rock-salt LiCl (Fm-3m): theory against experiment

Volume
- calculated, MACE-MPA-0 (machine-learned potential): 17.41 Å³/atom
- calculated, PBE0: 16.7 Å³/atom
- calculated, CHGNet 0.3.0+D3(BJ) (machine-learned potential): 16.05 Å³/atom
- calculated, r2SCAN: 16.7 Å³/atom
- calculated, PBE+D3(BJ): 15.96 Å³/atom
- calculated, optB88-vdW: 16.63 Å³/atom
- calculated, PBEsol: 16.22 Å³/atom
- calculated, vdW-DF: 18.11 Å³/atom
- calculated, SevenNet-0 (machine-learned potential): 16.94 Å³/atom
- calculated, PBE: 17.07 Å³/atom
- calculated, the RPA on the volume (on r²SCAN's orbitals): 16.24 Å³/atom
- calculated, HSE06: 16.7 Å³/atom
- calculated, BEEF-vdW: 17.06 Å³/atom
- calculated, AFQMC on the volume (with the RPA's size correction and r²SCAN's curve): 16.34 Å³/atom
- measured: 17.00 Å³/atom (diffraction)

Density
- calculated, PBE: 2.068 g/cm³
- calculated, r²SCAN+rVV10: 2.15 g/cm³
- calculated, r²SCAN+D3(BJ): 2.202 g/cm³
- calculated, HSE06: 2.11 g/cm³
- calculated, r²SCAN0: 2.13 g/cm³
- calculated, PBEsol: 2.172 g/cm³
- calculated, r2SCAN: 2.11 g/cm³
- measured: 2.07 g/cm³ (theoretical density)

Electronic dielectric constant
- calculated, revPBE: 2.83
- calculated, r²SCAN, on the r²SCAN+D4 structure: 2.84
- calculated, r²SCAN+D3: 2.87
- calculated, LDA: 3.18
- calculated, PBE0: 2.83
- calculated, PBEsol: 3.072
- calculated, PBE+D3(BJ): 3.02
- calculated, PBE+D3: 2.999
- calculated, PBE+D2: 3.018
- calculated, r2SCAN: 2.83
- calculated, PBE: 2.948
- calculated, B3LYP: 2.76
- calculated, RPBE: 2.81
- calculated, HSE06: 2.83
- measured: 2.747
- measured: 2.75 (optical)

Debye temperature
- calculated, r²SCANh: 435 K
- calculated, BLYP: 358 K
- calculated, r²SCAN0: 440 K
- calculated, r²SCAN+rVV10: 448 K
- calculated, HSE06: 418 K
- calculated, HSEsol: 439 K
- calculated, PBE0: 419 K
- calculated, optB88-vdW: 431 K
- calculated, rev-vdW-DF2: 430 K
- calculated, PBEsol: 431.5 K
- calculated, SevenNet-0 (machine-learned potential): 422.8 K
- calculated, LDA: 459.9 K
- calculated, PBE: 403.3 K
- calculated, r2SCAN: 435.1 K
- measured: 422 K (calorimetric, limit T to 0 K)

Band gap
- calculated, B3LYP, on the r²SCAN structure: 8.21 eV
- calculated, mBJ: 8.53 eV
- calculated, PBE0: 8.69 eV
- calculated, GW (G0W0 from PBE): 9.08 eV
- calculated, rSCAN: 7.20 eV
- calculated, GW (G0W0 from r²SCAN): 9.55 eV
- calculated, PBE0@PBE: 8.62 eV
- calculated, rVV10: 6.22 eV
- calculated, r2SCAN: 7.29 eV
- calculated, PBEsol: 6.35 eV
- calculated, r²SCAN0, on the r²SCAN structure: 9.05 eV
- calculated, an optimally tuned hybrid: 9.88 eV
- calculated, LDA: 6.48 eV
- calculated, r²SCANh, on the r²SCAN structure: 7.99 eV
- measured: 9.33 eV

Poisson's ratio
- calculated, PBEsol: 0.224
- calculated, HSE06: 0.231
- calculated, PBEsol+SOC: 0.227
- calculated, PBE0: 0.23
- calculated, PBE: 0.236
- calculated, rev-vdW-DF2: 0.22
- calculated, LDA: 0.225
- calculated, r2SCAN: 0.22
- calculated, revPBE+D3: 0.201
- calculated, vdW-DF3-opt2: 0.221
- calculated, HSEsol: 0.223
- calculated, r²SCANh: 0.22
- calculated, optB86b-vdW: 0.218
- calculated, B3LYP: 0.253
- measured: 0.248 (rock salt, 295 K, Hill average of measured single-crystal constants, ultrasonic pulse)
- measured: 0.245 (298 K)
- measured: 0.244 (single crystal, 300 K)